- cubic AuPd4Tb (space group F-43m, No. 216): SevenNet-0 (machine-learned potential) atomic volume 17.9 Å³ per atom
- trigonal As2Bi2Hf3Zr (space group P3m1, No. 156): r²SCAN atomic volume 22.6 Å³ per atom
- C40 CrSi2 (space group P6222): PET-MAD-S 1.6 (machine-learned potential) atomic volume 11.7 Å³ per atom; vs observed: volume 12.02 Å³/atom (diffraction)
- tetragonal Cd2FeRh4Zn (space group P4/mmm, No. 123), on the lattice of FeRh4ZnIn2: rVV10 near-Fermi-level density of states (DOS, window half-width ≈ 0.2 eV) 0.749 states/eV per atom, spin polarisation in the vicinity of the Fermi level 1.30 %, largest atomic spin magnetic moment 3.265 Bohr magnetons, magnetocrystalline anisotropy energy (positive for an easy axis) -0.036 meV atom⁻¹, magnetocrystalline anisotropy energy density (positive for an easy axis) -0.373 MJ/m³, M_orb for the most magnetic atomic species 0.097 Bohr magnetons
- tetragonal CoFe14Ni (space group I4/mmm, No. 139), -1% biaxial strain in the (001) plane: MACE-MPA-0 (machine-learned potential) E_strained − E_unstrained 1.860 meV atom⁻¹, mean in-plane stress (negative in compression) -2.490 GPa
- trigonal Cr4Mo2V3 (space group P-3m1, No. 164): vdW-DF2 calculated band gap 0.00 eV
- tetragonal InNiPt6 (space group P4/mmm, No. 123): GGA-PBEsol atomic volume 14.9 Å³ per atom
- trigonal ordered Si0.5Sn0.5 (space group P3m1, No. 156), -2.25% biaxial strain in the (0001) plane: PET-MAD-S 1.6 (machine-learned potential) E_strained − E_unstrained 11.05 meV atom⁻¹, mean in-plane stress (negative in compression) -2.996 GPa
- AuCu3-type Sn3Y (space group Pm-3m, No. 221): LAK atomic volume 27.1 Å³ per atom
- tetragonal CuHfTi2 (space group P4/mmm, No. 123): GGA-PBEsol atomic volume 16.4 Å³ per atom
- cubic BiF6Tl (space group Fm-3m, No. 225), -1.2% uniaxial strain along [001]: GLLB-SC calculated band gap 3.62 eV
- tetragonal CdS (space group I-4m2, No. 119), on the lattice of MnS: HSE03 reciprocal of the direction-averaged inverse hole effective mass 0.406 m_0; vs observed: unstrained CdS (P63mc): hole mass 0.8 m_e (density-of-states)
- CrCo3 (space group I4/mmm), +0.5% biaxial strain in the (001) plane: MEAM (force field) E_strained − E_unstrained 0.369 meV atom⁻¹, mean in-plane stress (negative in compression) 1.056 GPa
- tetragonal Al2GeO (space group I-42d, No. 122): r²SCAN heat of formation -1.03 eV atom⁻¹
- monoclinic BaO7Ti2Zr (space group C2, No. 5): MACE-MPA-0+D3(BJ) (machine-learned potential) atomic volume 15.7 Å³ per atom
- YNi4InAl2 (space group R-3m): r²SCAN K_0 88 GPa
- Mg3CdF8 (space group Cmmm), -1.5% biaxial strain in the (100) plane: r²SCAN conduction-band effective mass 0.58 m_0
- orthorhombic B3Zr2 (space group Cmcm, No. 63): PET-MAD-S 1.6 (machine-learned potential) shear modulus (VRH average) 169.7 GPa, E_Hill 383.8 GPa, VRH Poisson's ratio 0.130, longitudinal wave velocity of the polycrystalline aggregate 8.042 km/s, speed of sound (shear waves, polycrystal) 5.243 km/s, Debye temperature from elastic wave velocities 756.9 K
- rhombohedral GdHO (space group R-3m, No. 166), +3% biaxial strain in the (0001) plane, other dimensions held: HSE06 calculated band gap 3.76 eV
- cubic Mn7Ru (space group Im-3m, No. 229): GGA-PBEsol wavenumber of the lowest-lying optical phonon at the Brillouin zone centre (negative if imaginary) -103.9 cm^-1
- tetragonal Ba4Br10Pb (space group I4/m, No. 87): HSE06 mass density 4.611 g/cm^3, average nearest-neighbour interatomic distance 3.270 angstrom, length of lattice vector a 12.10 angstrom, c 7.655 angstrom, ⟨d⟩ from the Pb site to its 8 NNs 3.233 angstrom
- rutile MgF2 (space group P42/mnm), -3% biaxial strain in the (001) plane, other dimensions held: GW (G₀W₀@PBE) calculated band gap 11.96 eV; vs observed: unstrained MgF2 (P42/mnm): band gap 12.4 eV (reflectance)
- tetragonal Co4W (space group I4/m, No. 87): GGA-PBEsol elastic modulus C13 221.9 GPa, elastic modulus C33 371.6 GPa, elastic modulus C44 181.3 GPa, largest atomic spin magnetic moment 0.938 Bohr magnetons, VRH Poisson's ratio 0.296, longitudinal wave velocity of the polycrystalline aggregate 5.879 km/s
- orthorhombic Ag3CuLaSi2 (space group Amm2, No. 38): r²SCAN near-Fermi-level density of states (DOS, window half-width ≈ 0.2 eV) 0.323 states/eV per atom
- Bi2AlS4I (space group C2/m): r²SCAN shortest S nearest-neighbour distance 2.359 angstrom, distance from sulfur to the furthest atom in its first coordination sphere 2.673 angstrom
- tetragonal Ga2HfHg (space group P4/mmm, No. 123): GGA-PBEsol near-Fermi-level density of states (DOS, window half-width ≈ 0.2 eV) 0.341 states/eV per atom, Fermi velocity averaged over the Fermi surface 7.358 10⁵ m/s, shear modulus (VRH average) 43.78 GPa, E_Hill 116.2 GPa, elastic modulus C11 159.2 GPa, elastic modulus C12 102.6 GPa
- monoclinic Co2Ge6Ni3Pt (space group Pm, No. 6): GGA-PBEsol heat of formation -0.26 eV atom⁻¹
- tetragonal Mn2ScTi (space group P4/mmm, No. 123): r²SCAN-L (remark: doubtful) near-Fermi-level density of states (DOS, window half-width ≈ 0.2 eV) 1.015 states/eV per atom, Fermi velocity averaged over the Fermi surface 2.839 10⁵ m/s, spin polarisation in the vicinity of the Fermi level -74.03 %, largest atomic spin magnetic moment 1.813 Bohr magnetons
- trigonal Fe2Pt7 (space group P-31m, No. 162): EAM (force field) shear modulus (VRH average) 71.58 GPa, E_Hill 197.2 GPa, elastic modulus C11 386.7 GPa, elastic modulus C12 227.1 GPa, elastic modulus C13 199.3 GPa, elastic modulus C33 385.1 GPa
- V2Cu (space group Fmmm): r²SCAN atomic volume 12.7 Å³ per atom
- hexagonal AlCoMg2 (space group P6_3/mmc, No. 194): SevenNet-l3i5 (machine-learned potential) elastic modulus C44 30.99 GPa, VRH Poisson's ratio 0.350, longitudinal wave velocity of the polycrystalline aggregate 5.901 km/s, speed of sound (shear waves, polycrystal) 2.834 km/s, Debye temperature from elastic wave velocities 370.4 K
- cubic Co (space group P4_132, No. 213): r²SCAN magnetic moment 1.81 μB per atom; vs observed: Co (hcp, P63/mmc): saturation moment per atom 1.7 μB